ferruccite (sodium fluoborate) (space group Cmcm, orthorhombic), ε_[001] = +1.2%, uniaxial by MACE-MPA-0+D3(BJ) (machine-learned potential) -> energy relative to the unstrained cell 0.290 meV/atom, uniaxial stress, positive in tension 0.615 GPa
SiSn (space group P63mc, hexagonal) by r²SCAN -> density 4.487 g/cm³, mean distance to the nearest neighbour 2.600 Å, lattice constant a 4.237 Å, lattice constant c 6.991 Å, mean distance from the Sn site to its 4 nearest neighbours 2.603 Å
C50H60N4S2 (space group P-1, triclinic) by r²SCAN+D4 (remark: doubtful: the cell isn't fully relaxed) -> volume 9.1 Å³ per atom; vs lab value: volume 9.71 Å³/atom (293 K, diffraction)
VMoNi4 (space group Pmmn, orthorhombic) by HSE -> computed band gap 0.00 eV
TiNbCo5Pt (space group Pmm2, orthorhombic) by vdW-DF-cx -> volume 12.0 Å³ per atom
lead chlorobromide (PbBrCl) (space group Cmmm, orthorhombic) by GGA-PBEsol -> computed band gap 2.48 eV
bismuth niobate (BiNbO4) (space group Cmc21, orthorhombic), ε_biax = +0.75% in the (001) plane by HSE -> computed band gap 3.66 eV; vs lab value: unstrained BiNbO4 (phase not stated): band gap 2.6 eV
Ni3AuIn5Sn3 (space group Cm) by HSE -> density of states within about 0.4 eV of the Fermi level 0.297 states/eV per atom
PbTiAs2O8 (space group P-3), on the lattice of BaTiAs2O8 by GGA-PBEsol -> mean distance to the nearest neighbour 1.834 Å, mean distance from the Pb site to its 12 nearest neighbours 2.995 Å
LaAlB2O6 (space group R-3, rhombohedral) by DD-RSH-CAM -> computed band gap 9.08 eV
AuCu I by HSE -> density of states within about 0.2 eV of the Fermi level 0.225 states/eV per atom, mean Fermi velocity 13.54 10⁵ m/s
Cd6S2SeTe3 (space group P3m1, trigonal), ε_biax = -0.8% in the (10-10) plane by GGA-PBEsol -> volume 29.4 Å³ per atom
pyrochlore calcium pyrotantalate, +2% (001) biaxial strain, out-of-plane dimension fixed by GGA-PBEsol -> electron effective mass 0.72 electron masses
strontium orthogermanate (Sr2GeO4) (space group Fddd, orthorhombic) by r²SCAN -> volume 16.1 Å³ per atom
Sr3CaO (space group Pm-3m, cubic) by r²SCAN -> density 3.138 g/cm³, mean distance to the nearest neighbour 2.992 Å, lattice constant a 5.526 Å, mean distance from the Ca site to its 12 nearest neighbours 3.908 Å
Li2TaBiO6 (space group R3, rhombohedral) by GGA-PBEsol -> transverse speed of sound in a polycrystal 3.301 km/s, elastic Debye temperature 488.1 K